Q: What does DFT-HSE06 give for TiS2 [P63mc]?
A: The electronic permittivity is 11.4, the refractive index is 3.38, the birefringence is 1.458, the reflectance below the gap is 0.295 and the electronic polarisability is 10.9 Å³ per formula unit.
Experimentally, TiS2 (P-3m1) has an electronic permittivity of 13.7 (in the basal plane, infrared reflectivity) and a refractive index of 3.79 (at 589 nm, only one index listed).

Task: estimate the DFT-r2SCAN result for Zn3BeSe4 [P-43m].
Answer: electronic permittivity 6.17, ionic permittivity 2.88, refractive index 2.48, birefringence 0.000, reflectance below the gap 0.181 and electronic polarisability 25.7 Å³ per formula unit

Task: estimate the DFT-HSE06 result for Tl2SiF6 [Fm-3m].
Answer: electronic permittivity 2.47, refractive index 1.57, birefringence 0.000, reflectance below the gap 0.049 and electronic polarisability 11.8 Å³ per formula unit
In the lab, Tl2SiF6 (Fm-3m) shows a refractive index of 1.546 (powder, at 589 nm, grain immersion in white light).

Task: estimate the DFT-r2SCAN result for RbTlO2 [R-3m].
Answer: electronic permittivity 4.69, ionic permittivity 8.74, refractive index 2.17, birefringence 0.333, reflectance below the gap 0.136 and electronic polarisability 8.86 Å³ per formula unit

Task: estimate the DFT-HSE06 result for Mg6CoO8 [Fm-3m].
Answer: electronic permittivity 3.50, refractive index 1.87, birefringence 0.000, reflectance below the gap 0.092 and electronic polarisability 15.7 Å³ per formula unit

Task: estimate the DFT-HSE06 result for PbAl2O4 [Ama2].
Answer: electronic permittivity 3.34, refractive index 1.83, birefringence 0.032, reflectance below the gap 0.086 and electronic polarisability 10.4 Å³ per formula unit
As measured, PbAl2O4 (phase not stated) has a refractive index of 1.85 (at 589 nm, along c).

Task: estimate the r2SCAN and r2SCAN+rVV10 result for ZnInAlTeSe3 [P1].
Answer: electronic permittivity 6.83, ionic permittivity 2.97, refractive index 2.61, birefringence 0.085, reflectance below the gap 0.199 and electronic polarisability 29.7 Å³ per formula unit

Q: What does DFT-r2SCAN give for ZnAl4O7 [C2/c]?
A: The electronic permittivity is 2.82, the ionic permittivity is 14.3, the refractive index is 1.68, the birefringence is 0.037, the reflectance below the gap is 0.064 and the electronic polarisability is 12.3 Å³ per formula unit.

Task: estimate the DFT-HSE06 result for NaBrO2·3H2O [P-1].
Answer: electronic permittivity 2.31, refractive index 1.52, birefringence 0.111, reflectance below the gap 0.043 and electronic polarisability 9.58 Å³ per formula unit

Q: What does DFT-r2SCAN give for YBi2O4Cl [P4/mmm]?
A: The electronic permittivity is 5.06, the ionic permittivity is 19.1, the refractive index is 2.25, the birefringence is 0.148, the reflectance below the gap is 0.148 and the electronic polarisability is 18.4 Å³ per formula unit.

Task: estimate the r2SCAN and r2SCAN+rVV10 result for Cs2Se3 [Cmc21].
Answer: electronic permittivity 4.76, ionic permittivity 2.71, refractive index 2.18, birefringence 0.505, reflectance below the gap 0.138 and electronic polarisability 24.6 Å³ per formula unit

Task: estimate the DFT-HSE06 result for LaS2 [Pnma].
Answer: electronic permittivity 6.94, refractive index 2.63, birefringence 0.183, reflectance below the gap 0.202 and electronic polarisability 11.1 Å³ per formula unit

Task: estimate the DFT-r2SCAN result for MgCdS2 [P3m1].
Answer: electronic permittivity 4.50, ionic permittivity 2.97, refractive index 2.12, birefringence 0.008, reflectance below the gap 0.129 and electronic polarisability 12.4 Å³ per formula unit

Task: estimate the DFT-HSE06 result for La2Hf2O7 [Cmc21].
Answer: electronic permittivity 4.02, refractive index 2.01, birefringence 0.045, reflectance below the gap 0.112 and electronic polarisability 19.2 Å³ per formula unit

Q: What does DFT-HSE06 give for LaYCu2O2Se2 [P4mm]?
A: The electronic permittivity is 6.51, the refractive index is 2.55, the birefringence is 0.186, the reflectance below the gap is 0.191 and the electronic polarisability is 21.3 Å³ per formula unit.

Task: estimate the DFT-r2SCAN result for Al4SnO7 [Pmn21].
Answer: electronic permittivity 3.04, ionic permittivity 4.08, refractive index 1.74, birefringence 0.047, reflectance below the gap 0.074 and electronic polarisability 15.7 Å³ per formula unit

Q: What does DFT-HSE06 give for BaReH9 [Cmcm]?
A: The electronic permittivity is 3.52, the refractive index is 1.87, the birefringence is 0.040, the reflectance below the gap is 0.093 and the electronic polarisability is 12.3 Å³ per formula unit.

Q: What does DFT-HSE06 give for BaCo(PO4)F [P212121]?
A: The electronic permittivity is 2.91, the refractive index is 1.71, the birefringence is 0.014, the reflectance below the gap is 0.068 and the electronic polarisability is 9.84 Å³ per formula unit.

Q: What does DFT-HSE06 give for Pr4Si3S12 [R3c]?
A: The electronic permittivity is 5.93, the refractive index is 2.44, the birefringence is 0.011, the reflectance below the gap is 0.175 and the electronic polarisability is 64.0 Å³ per formula unit.

Task: estimate the DFT-HSE06 result for sinhalite (MgAlBO4).
Answer: electronic permittivity 2.79, refractive index 1.67, birefringence 0.037, reflectance below the gap 0.063 and electronic polarisability 5.40 Å³ per formula unit
In the lab, it shows a refractive index of 1.685 (sinhalite, single crystal, at 589 nm, mean over directions) and a size of the birefringence of 0.038 (sinhalite, single crystal, at 589 nm, natural crystal containing some iron).

Q: What does r2SCAN+U and HSE06 give for MnSiO3 [Pbcn]?
A: The electronic permittivity is 2.99, the ionic permittivity is 5.79, the refractive index is 1.73, the birefringence is 0.006, the reflectance below the gap is 0.071 and the electronic polarisability is 5.55 Å³ per formula unit.
When MnSiO3 (rhodonite, P-1) is measured, the refractive index is 1.733 (at 589 nm) and the size of the birefringence is 0.014 (at 589 nm).

Task: estimate the DFT-HSE06 result for Zr2(PO4)2(SO4) [Cc].
Answer: electronic permittivity 2.66, refractive index 1.63, birefringence 0.025, reflectance below the gap 0.057 and electronic polarisability 22.3 Å³ per formula unit

Task: estimate the DFT-HSE06 result for GaAl7N8 [Cm].
Answer: electronic permittivity 4.25, refractive index 2.06, birefringence 0.040, reflectance below the gap 0.120 and electronic polarisability 20.9 Å³ per formula unit

Q: What does DFT-HSE06 give for SiP2S6 [R3]?
A: The electronic permittivity is 6.08, the refractive index is 2.47, the birefringence is 0.573, the reflectance below the gap is 0.179 and the electronic polarisability is 27.7 Å³ per formula unit.